Computed values

- rhombohedral bismuth scandium oxide [R3m]: TPSS (remark: doubtful: it includes the strain energy of another functional's geometry) enthalpy of formation -2.39 eV/atom
- Ge9C [R3m]: PET-MAD-S 1.6 (machine-learned potential) enthalpy of formation 0.27 eV/atom
- tetragonal Pb5OS4 [I4/mmm]: PBEsol enthalpy of formation -0.57 eV/atom
- ZnNiB [Pmn21]: PBE enthalpy of formation 0.03 eV/atom
- monoclinic Sc2YLuO6 [Pm]: r2SCAN (remark: doubtful: it includes the strain energy of another functional's geometry) enthalpy of formation -3.87 eV/atom
- orthorhombic ordered Ga1.5Al0.5PBi [Amm2]: PBEsol+D3 enthalpy of formation -0.07 eV/atom
- InGa2AlSb4 [P1], P1 order with 67% unlike pairs: PBEsol enthalpy of formation -0.09 eV/atom
- hexagonal indium(II) telluride [P-6m2]: PBEsol+D3(BJ) enthalpy of formation -0.21 eV/atom; vs experiment: InTe (I4/mcm): formation enthalpy = -71.2 kJ/mol, or -0.369 eV/atom (298.15 K, direct synthesis in a calorimetric bomb)
- tetragonal Ag3Ni3Sn2 [P4mm]: SevenNet-0 (machine-learned potential) enthalpy of formation -0.07 eV/atom
- orthorhombic Ta2NbW3 [Cmmm]: LDA (remark: doubtful: it includes the strain energy of another functional's geometry) enthalpy of formation -0.05 eV/atom
- Ce2CuS4 [I4/mmm]: MACE-MPA-0 (machine-learned potential) enthalpy of formation -1.40 eV/atom
- monoclinic Na2CoFeF6 [C2/m]: PBEsol (remark: doubtful: it includes the strain energy of another functional's geometry) enthalpy of formation -2.16 eV/atom
- Ti4Mn2Ag3O13 [C2/m]: PBE+U enthalpy of formation -2.38 eV/atom
- monoclinic YSc2GaN4 [P2/m]: PET-MAD-S 1.6+D3(BJ) (machine-learned potential) enthalpy of formation -1.64 eV/atom
- hexagonal SbNbBi2I2 [P-6m2]: LDA (remark: doubtful: it includes the strain energy of another functional's geometry) enthalpy of formation 0.01 eV/atom
- orthorhombic Mn2Sb2Ga2O9 [Pbam]: PBE+U enthalpy of formation -2.00 eV/atom
- orthorhombic PtCuGe2 [Pnnm]: RPBE enthalpy of formation -0.22 eV/atom
- In2Mn2N3Cl3 [P-6m2]: PET-OMat-S (machine-learned potential) enthalpy of formation -0.15 eV/atom
- Ge7C [R3]: r2SCAN (remark: doubtful: it includes the strain energy of another functional's geometry) enthalpy of formation 0.42 eV/atom
- trigonal InGa2BSb4 [P3m1]: PBE enthalpy of formation 0.16 eV/atom
- rhombohedral YScGa2N4 [R3m]: PET-MAD-S 1.6 (machine-learned potential) enthalpy of formation -1.07 eV/atom
- tetragonal Sn4ZnTe5 [I4/mmm]: r2SCAN enthalpy of formation -0.23 eV/atom
- Al2PAs [R3m]: PBE enthalpy of formation -0.55 eV/atom
- orthorhombic IrCu2Al [Cmmm]: PBE enthalpy of formation -0.15 eV/atom